First-principles data

Compound & Space group & Theory & Cell volume per atom [A^3/atom] & lab value \\
\hline
Mn$_5$PdS$_8$ & C2/m, no. 12 & r²SCAN & 18.7 & - \\
defect chalcopyrite ZnIn$_2$Se$_4$ & - & HSE06 & 27.7 & volume = 26.60 Å³/atom (diffraction) \\
Sn(SeO$_4$)$_2$ & P$\bar{3}$, no. 147 & r²SCAN & 14.3 & - \\
MgZnSnO$_4$ & Imma, no. 74 & r²SCAN & 11.7 & - \\
BaSr$_{23}$Ca$_8$O$_{32}$ & P4/mmm, no. 123 & r2SCAN0 & 16.3 & - \\
garnet Li$_3$Nd$_3$Te$_2$O$_{12}$ & - & PBEsol & 12.4 & - \\
Ni$_3$RuGe$_2$ & Pmc2$_1$, no. 26 & r²SCAN & 12.3 & - \\
gamma-Ti$_3$O$_5$ & C2/c, no. 15 & r2SCAN+rVV10 & 10.6 & volume = 10.68 Å³/atom (300 K, diffraction) \\